Calculated properties

r²SCAN+rVV10 run on monoclinic sodium triborate (space group P21/c, monoclinic) finished: calculated least direct gap = 5.89 eV
LAK run on orthorhombic dicalcium germanide, with r2SCAN cell and atomic positions finished: calculated least direct gap = 0.63 eV
r²SCAN0 run on tetragonal BaLa2ZnO5 (space group I4/mcm, tetragonal) finished: calculated least direct gap = 6.03 eV
B3LYP run on cubic potassium metatantalate (space group Pm-3m, cubic), with r2SCAN cell and atomic positions finished: calculated least direct gap = 4.55 eV [measured: smallest direct gap = 4.15 eV (295 K, spectroscopic ellipsometry)]
PBE0 run on wolframite indium orthotantalate, with r2SCAN cell and atomic positions finished: calculated least direct gap = 6.26 eV
AM05 run on orthorhombic K3Cu3Th2S7 (space group Cmcm, orthorhombic) finished: calculated least direct gap = 1.34 eV [measured: optical gap = 2.49 eV (at an unstated temperature, by optical spectroscopy)]
mBJ run on γ-trigermanium tetranitride, with r2SCAN cell and atomic positions finished: calculated least direct gap = 3.50 eV
HSE06, corrected for spin-orbit coupling run on altaite (lead monotelluride) finished: calculated least direct gap = 0.22 eV [measured: smallest direct gap = 0.32 eV (rocksalt, 300 K, direct)]
DD-r²SCANH with spin-orbit coupling run on pyrochlore Sn2Ta2O7, with r2SCAN cell and atomic positions finished: calculated least direct gap = 2.46 eV
HSE06, corrected for spin-orbit coupling run on half-Heusler HfNiSn (space group F-43m) finished: calculated least direct gap = 1.23 eV
r²SCANh run on antifluorite disodium selenide, structure from r2SCAN with the rVV10 vdW correction finished: calculated least direct gap = 3.22 eV
DD-RSH-CAM with spin-orbit coupling run on defect chalcopyrite mercury selenogallate, structure from r2SCAN with the rVV10 vdW correction finished: calculated least direct gap = 2.11 eV [measured: smallest direct gap = 1.95 eV (thiogallate, 300 K, optical)]
r²SCANh run on dimorphite (tetraarsenic trisulfide) finished: calculated least direct gap = 2.97 eV
B3LYP run on Pb5Ge3O11 (space group P3) finished: calculated least direct gap = 4.20 eV [measured: band gap = 3.2 eV (single crystal, approximate)]
CAM-B3LYP run on orthorhombic Cs4Ge(P2Se6)2 (space group Pca21, orthorhombic), structure from r2SCAN with the rVV10 vdW correction finished: calculated least direct gap = 4.70 eV
r²SCAN0 run on trigonal caesium antimony bromide (space group P-3m1, trigonal), structure from r2SCAN with the rVV10 vdW correction finished: calculated least direct gap = 3.15 eV [measured: band gap = 2.36 eV (trigonal)]
PBE0 run on columbite-type nickel(II) niobate finished: calculated least direct gap = 5.34 eV [measured: band gap = 2.2 eV (columbite-type orthorhombic)]
BEEF-vdW run on monoclinic nickel hexathiohypodiphosphate (space group C2/m, monoclinic) finished: calculated least direct gap = 1.02 eV [measured: band gap = 1.8 eV (monoclinic layered, single crystal, spectroscopic ellipsometry)]
HSE06+D3 run on triclinic NaYbP2S6 (space group P-1, triclinic) finished: calculated least direct gap = 1.73 eV
r²SCANh run on FeBr2 (space group P-3m1) finished: calculated least direct gap = 2.46 eV
G0W0 from PBE run on monoclinic zinc diarsenide, with r2SCAN cell and atomic positions finished: calculated least direct gap = 0.80 eV [measured: band gap = 0.92 eV]
PBE0 run on NH4Cl (space group P-43m) finished: calculated least direct gap = 7.12 eV
B3LYP run on NiO (space group Fm-3m) finished: calculated least direct gap = 4.78 eV [measured: NiO (R-3m): band gap = 4.0 eV (powder, O K-edge x-ray emission and absorption)]
LAK run on scheelite-type BaMoO4 (space group I41/a), on the r2SCAN structure finished: calculated least direct gap = 4.56 eV [measured: band gap = 4.43 eV (Urbach fit of absorption edge)]
G0W0 from r²SCAN, plus r²SCAN's shift by spin-orbit coupling run on orthorhombic CsYZnSe3 (space group Cmcm, orthorhombic), structure from r2SCAN with the rVV10 vdW correction finished: calculated least direct gap = 3.73 eV [measured: optical gap = 2.41 eV (orthorhombic, (010) face)]
HSE06+D3 run on pyrite-type nickel diselenide (remark: D3 may have made this false) finished: calculated least direct gap = 1.01 eV
HSE06 run on hexagonal Ba4Ge3S9Cl2 (space group P63, hexagonal) finished: calculated least direct gap = 3.91 eV [measured: band gap = 2.91 eV (hexagonal)]
B3LYP run on alpha-Bi2O3 (space group P21/c) finished: calculated least direct gap = 4.12 eV [measured: Bi2O3 (β, tetragonal, P-421c): band gap = 2.58 eV]
r²SCAN+D4 run on spinel zinc cobaltite finished: calculated least direct gap = 1.66 eV [measured: ZnCo2O4 (Fd-3m): optical gap = 2.26 eV (film, optical transmission)]
r²SCAN+rVV10 run on rhombohedral AgAsSe2 (space group R-3m, rhombohedral) finished: calculated least direct gap = 0.94 eV [measured: AgAsSe2 (rocksalt (B1), Fm-3m): band gap = 0.9 eV]
r²SCAN+rVV10 run on fluorite thorium(IV) oxide finished: calculated least direct gap = 4.96 eV [measured: band gap = 5.4 eV (fluorite (cubic), single crystal, spectroscopic ellipsometry)]
HSEsol run on trigonal rubidium hexafluorozirconate (space group P-3m1, trigonal) finished: calculated least direct gap = 9.28 eV